[r2SCAN+U] Mg2VWO6 (P1): maximum atomic magnetic moment μ_max = 1.54 Bohr magnetons, net magnetization = 0.33 T, ferromagnetic stabilization energy relative to the lowest competing magnetic order = 4 meV per magnetic atom
[r2SCAN meta-GGA] Fe₂RbS₃ (Cmcm, no. 63): maximum atomic magnetic moment μ_max = 3.09 Bohr magnetons, net magnetization = 0.00 T, ferromagnetic stabilization energy relative to the lowest competing magnetic order = -644 meV per magnetic atom
[r2SCAN+U] MnB₂O₄ (C222₁, no. 20): maximum atomic magnetic moment μ_max = 4.25 Bohr magnetons, net magnetization = 0.00 T, ferromagnetic stabilization energy relative to the lowest competing magnetic order = -7.6 meV per magnetic atom
[r2SCAN+U+rVV10] MnZnBr₄ (R3̄m, no. 166) (remark: the magnetic order is undecided): maximum atomic magnetic moment μ_max = 4.55 Bohr magnetons, net magnetization = 0.38 T, ferromagnetic stabilization energy relative to the lowest competing magnetic order = 0.0 meV per magnetic atom
[r2SCAN meta-GGA] monoclinic wolframite-type WCuO₄: maximum atomic magnetic moment μ_max = 0.68 Bohr magnetons, net magnetization = 0.00 T, ferromagnetic stabilization energy relative to the lowest competing magnetic order = -12 meV per magnetic atom; vs measured: WCuO4 (P-1): ordered moment = 0.67 μB (for Cu)
[r2SCAN meta-GGA] FeRh₂Si (I4/mmm, no. 139): maximum atomic magnetic moment μ_max = 3.30 Bohr magnetons, net magnetization = 0.93 T, modulus of the electron spin polarization P(E_F) = 15 %, ferromagnetic stabilization energy relative to the lowest competing magnetic order = 86 meV per magnetic atom
[r2SCAN+U+rVV10] Na2CoCl4 (Pnma) (remark: the magnetic order is undecided): maximum atomic magnetic moment μ_max = 2.59 Bohr magnetons, net magnetization = 0.00 T, ferromagnetic stabilization energy relative to the lowest competing magnetic order = 0.0 meV per magnetic atom
[r2SCAN meta-GGA] Zn₂CoMn (I4/mmm, no. 139): maximum atomic magnetic moment μ_max = 3.60 Bohr magnetons, modulus of the electron spin polarization P(E_F) = 10 %